Computed values

DFT (r2SCAN) gives TaWS4 (tantalum tungsten sulfide) (P-6m2) (+0.5% equibiaxial strain in (0001)) an average DOS within approximately ±0.2 eV of the Fermi level of 0.376 states/eV per atom.
DFT (LDA) predicts that MgHgZnTe3 (magnesium mercury zinc telluride) (P3m1) (-1.5% equibiaxial strain in (0001)) has a total energy per atom referenced to zero strain of 3.703 meV atom⁻¹ and a mean in-plane stress (negative in compression) of -1.239 GPa.
TPSS gives the Hf-Ti compound HfTi3 (Pmmm) (remark: doubtful: it includes the strain energy of another functional's geometry) a ΔHf of 0.08 eV per atom.
DFT (LDA) gives chalcopyrite CuAlS2 (I-42d) a calculated VBM–CBM gap of 1.46 eV. As measured, CuAlS2 (I-42d) has a band gap of 3.46 eV.
rigid-ion Morse (force field) predicts that MgO (magnesium oxide) has a shear modulus (VRH average) of 101.0 GPa, an E_VRH of 252.5 GPa, a c11 of 295.4 GPa, a c12 of 105.1 GPa and a c44 of 105.1 GPa. Experiment gives it a shear modulus of 132 GPa (ceramic, 298 K, extrapolated to zero porosity), a Young's modulus of 310 GPa (NaCl type, polycrystal), a C11 of 296.8 GPa (single crystal, Brillouin light scattering), a C12 of 92 GPa (cubic, single crystal, 298 K) and a C44 of 156.1 GPa.
SevenNet-0 (machine-learned potential) gives the Pd-In-Al compound PdInAl (F-43m) a compression modulus of 91 GPa.
GW (G0W0@PBE) predicts that GeSi2O6 (C2) has a calculated VBM–CBM gap of 7.87 eV.
DFT (r2SCAN) predicts that HgO (P3221) (remark: doubtful: it includes the strain energy of another functional's geometry) has a ΔHf of -0.38 eV per atom. Experimentally, it has a formation enthalpy of -90.5 kJ/mol (yellow, hexagonal).
rev-vdW-DF2 predicts that GeSn6C7 (R3m) has a density of 6.494 g/cc, an average nearest-neighbor distance of 1.971 Å, an a-axis length of 3.146 Å, a c lattice constant of 77.76 Å and a mean distance between the Sn site and its first-shell neighbors of 2.262 Å.
TASK gives cubic BAs an orientationally averaged effective hole mass (harmonic average) of 0.192 mₑ.
WC gives CuRhAl (Pmmm) an average DOS within approximately ±0.2 eV of the Fermi level of 0.382 states/eV per atom and an average Fermi velocity of 7.095 10⁵ m/s.
PET-OMat-S (machine-learned potential) gives PtNiSi2 (platinum nickel silicide) (Pmc21) an average volume per atom of 13.7 Å³/atom.
SevenNet-0 (machine-learned potential) gives InBaH3 (indium barium hydride) (Pm-3m) (remark: without LO-TO splitting) a highest-frequency Γ mode without LO–TO splitting of 390 cm-1.
hybrid DFT (HSE06) gives LaOH (Fddd) (at p = 9 GPa) a calculated min. direct gap of 3.170 eV.
MACE-MPA-0 (machine-learned potential) predicts that YbNbO4 (ytterbium niobium oxide) (Cmmm) has a lowest optical-branch frequency at the BZ center (negative for an imaginary mode) of -186.1 cm-1.
rev-vdW-DF2 predicts that Ge4SSe2Te (Pm) (+2.25% shear strain between [100] and [010]) has an average nearest-neighbor distance of 2.556 Å, a d_min(Se–first shell) of 2.579 Å and a longest Se–neighbour distance in the first coordination sphere of 2.623 Å.
DFT (LDA) predicts that Cd3Sc2SiO8 (Cm) (in the unit cell of Cd3Ga2SiO8) has an orientationally averaged effective hole mass (harmonic average) of 1.319 mₑ.
BLYP gives Pd2Si (palladium silicide) (Fm-3m) (+0.5% equibiaxial strain in (001)) a calculated VBM–CBM gap of 0.00 eV. In the lab, unstrained Pd2Si (P-62m) shows a band gap of 0 eV (a metal, no gap).
DFT-PBEsol predicts that Si5C4Ge (R3m) (at p = 7.5 GPa) has an a-axis length of 3.009 Å, a c lattice constant of 43.74 Å, a density of 3.792 g/cc, an average nearest-neighbor distance of 1.910 Å, a d_min(C–first shell) of 1.844 Å and a longest C–neighbour distance in the first coordination sphere of 1.887 Å.
DFT (LDA) predicts that Hf3SiO8 (C2/m) has a calculated min. direct gap of 2.421 eV.
optB88-vdW predicts that Cu2CdSnO4 (I4mm) (at 15 GPa) has an average DOS within approximately ±0.2 eV of the Fermi level of 0.372 states/eV per atom.
MACE-MPA-0 (machine-learned potential) gives sinoite (Si2N2O) (-2% equibiaxial strain in (001)) an average volume per atom of 11.8 Å³/atom. When unstrained Si2N2O (Cmc21) is measured, the volume is 11.70 Å³/atom (diffraction).
PBE+D4 gives Al2SeS (P-6m2) a ΔHf of -0.78 eV per atom.
r2SCAN+rVV10 gives Mg3GeO4 (Cm) a ΔHf of -2.46 eV per atom.
DFT (r2SCAN) predicts that HgTe (F-43m) (at 4 GPa) has a calculated VBM–CBM gap of 0.00 eV. In the lab, HgTe (F-43m) at ambient pressure shows a band gap of 0 eV (a semimetal, at an unstated temperature).
DFT (r2SCAN) gives ScTaO4 (Pc) (+2% biaxial strain in the (010) plane, other dimensions held) a mean in-plane stress (negative in compression) of 5.491 GPa.
DFT-PBEsol predicts that NaLa2FeO6 (sodium lanthanum iron oxide) (R-3) has a highest spin moment of any atom of 2.311 Bohr magnetons.
DFT-PBEsol gives sphalerite (ZnS) an average volume per atom of 19.3 Å³/atom. When it is measured, the volume is 19.78 Å³/atom (diffraction).
PET-OMat-S (machine-learned potential) predicts that W5Mo (Cmmm) (-3% uniaxial strain along [100]) has a total energy per atom referenced to zero strain of 18.04 meV atom⁻¹ and a uniaxial stress σ (positive in tension) of -11.95 GPa.
DFT-PBEsol gives WMoRuO9 (tungsten molybdenum ruthenium oxide) (P4mm) (+1% equibiaxial strain in (110)) a total energy per atom referenced to zero strain of 2.746 meV atom⁻¹ and a mean in-plane stress (negative in compression) of 3.268 GPa.
PBE+D3(BJ) predicts that ScSb3Se2Te4 (Pm) has a ΔHf of -0.47 eV per atom.
DFT-PBE gives TaNb2WSi4 (tantalum niobium tungsten silicide) (R3m) a ΔHf of 0.01 eV per atom.